LaYHgZn [F-43m] | DFT-PBEsol | volume: 25.3 Å³/atom
Li2BaCaAs2 [P-3m1] | AM05 | volume: 23.1 Å³/atom
Ca2SSe [P4/mmm], -1.5% equibiaxial strain in (001) | DFT-PBEsol | volume: 23.2 Å³/atom
rhombohedral Se [R-3], at 8 GPa | vdW-DF3-opt2 | volume: 21.0 Å³/atom; vs measured: Se (R-3) at ambient pressure: volume = 27.51 Å³/atom (diffraction)
α-AgGaO2 [R-3m] | DFT-r2SCAN | volume: 12.0 Å³/atom; vs measured: AgGaO2 (Pna21): volume = 13.59 Å³/atom (293 K, diffraction)
W2CSi [Imm2] | r2SCAN+rVV10+SOC | volume: 12.7 Å³/atom
KPdO6Br [P312] | DFT-PBEsol | volume: 14.5 Å³/atom
copper aluminum gallium sulfide (Cu4AlGaS6) [Cm], +2.4% equibiaxial strain in (001) | PET-OMAD-S (machine-learned potential) | volume: 18.3 Å³/atom